DFT results

Hf$_2$MoAg in P4/mmm by PBEsol → average volume per atom 18 A^3/atom
Mn2Co3Tl in Cmmm by HISS (remark: doubtful: it relaxed to a cell whose proportions differ from the given one's by over 8%) → average volume per atom 16 A^3/atom
SnCd3SSe3 in R3m, at 1.5 GPa by r2SCAN → average volume per atom 23 A^3/atom
YZn3 in Pm-3m by PBEsol → average volume per atom 18 A^3/atom [measured: YZn3 (Pnma): volume = 18.62 Å³/atom (diffraction)]
Sn$_2$Ge$_2$S$_2$TeSe in Pm by rev-vdW-DF2 → average volume per atom 25 A^3/atom
MgBeSe$_2$ in I$\bar{4}$2d by SG4 → average volume per atom 21 A^3/atom
Au$_2$CdSiS$_4$ in I$\bar{4}$2m by LDA → average volume per atom 21 A^3/atom
Hf2MoSiC4 in P3m1 by r2SCAN → average volume per atom 14 A^3/atom
FrLiCuPo2 in I-4m2 by r2SCAN → average volume per atom 33 A^3/atom
Mg$_2$La$_2$Pd in I4/mmm by HISS → average volume per atom 28 A^3/atom
ordered Ga$_{0.2}$Al$_{0.8}$N in I4/m by PBEsol → average volume per atom 9 A^3/atom
Na3H2At in I4/mmm by PET-MAD-S 1.6+D3(BJ) (machine-learned potential) → average volume per atom 20 A^3/atom
AlSb, -3.6% isotropic strain within the (001) plane by r2SCAN → average volume per atom 28 A^3/atom [measured: unstrained AlSb (F-43m): volume = 28.86 Å³/atom (diffraction)]
K$_2$NaLiCu$_4$Se$_4$ in C2/m by MACE-MPA-0 (machine-learned potential) → average volume per atom 22 A^3/atom
VRuCoSi$_3$ in R3m by r2SCAN → average volume per atom 14 A^3/atom
CdHg2ZnTe4 in P-4m2 by Stillinger-Weber (force field) → average volume per atom 32 A^3/atom
Sr$_2$Zn$_3$Al in Cm by r²SCAN+SOC → average volume per atom 24 A^3/atom
LaIrZn in P-6m2, +0.8% uniaxial strain along [1-100] by HSEsol → average volume per atom 21 A^3/atom
Pd$_3$Co$_2$CuIn$_6$ in R$\bar{3}$ by SevenNet-l3i5 (machine-learned potential) → average volume per atom 20 A^3/atom
PtS$_2$O$_8$ in C2/m by MACE-MPA-0+D3(BJ) (machine-learned potential) → average volume per atom 14 A^3/atom
EuNiZnAl$_2$ in Fmm2 by SevenNet-l3i5 (machine-learned potential) → average volume per atom 19 A^3/atom
Mg$_3$BN$_3$ in P4/mmm, under 16 GPa pressure by PET-MAD-S 1.6 (machine-learned potential) → average volume per atom 10 A^3/atom [measured: Mg3BN3 (P63/mmc) at ambient pressure: volume = 12.46 Å³/atom (diffraction)]
FeSi in R-3m by SCAN+rVV10 → average volume per atom 10 A^3/atom
CV$_2$ in P$\bar{3}$m1, -2.4% axial strain in the [11$\bar{2}$0] direction by PET-MAD-S 1.6 (machine-learned potential) → average volume per atom 11 A^3/atom [measured: unstrained CV2 (Pbcn): volume = 10.99 Å³/atom (diffraction)]
Ta$_3$NbW$_2$Mo$_2$ in Pmm2 by r2SCAN → average volume per atom 17 A^3/atom
YAu$_3$P in I4mm by mBEEF (remark: doubtful: it relaxed to a cell whose proportions differ from the given one's by over 8%) → average volume per atom 19 A^3/atom
NbRu2Al in Fm-3m, +0.5% uniaxial strain along [111] by r2SCAN → average volume per atom 15 A^3/atom [measured: unstrained NbRu2Al (Fm-3m): volume = 14.43 Å³/atom (diffraction)]
ReSi in P2$_1$3 by LDA → average volume per atom 13 A^3/atom [measured: volume = 13.61 Å³/atom (diffraction)]
Pb$_4$SbSe$_2$Br in I4/mmm by HSE06 → average volume per atom 32 A^3/atom
In$_2$Ga$_2$N$_3$As in Pmm2, +1.2% isotropic strain within the (010) plane by LDA → average volume per atom 16 A^3/atom
PbTiSe3 in P4mm by HSE06 → average volume per atom 29 A^3/atom
Mo$_5$IrAl$_2$ in P$\bar{4}$m2 by SevenNet-0 (machine-learned potential) → average volume per atom 15 A^3/atom